Simulation summary

1. ordered In0.125Al0.875N [P3m1, no. 156], (10-10) biaxial strain, ε = +1%: revPBE computed band gap E_g 1.51 eV
2. delta-NbNi3: revTPSS computed band gap E_g 0.00 eV
3. Ni2AgCuAl2 [Amm2, no. 38], (001) biaxial strain, ε = +3.6%: AM05 computed band gap E_g 0.00 eV
4. ordered W0.75Mo0.25S2 [Imm2, no. 44], +1.5% shear, axes [100] and [010]: PBE+D3(BJ) computed band gap E_g 0.85 eV [lab value: W0.75Mo0.25S2 (alloy, P63/mmc): optical gap = 1.9 eV (1 layer, reflectance contrast at room temperature)]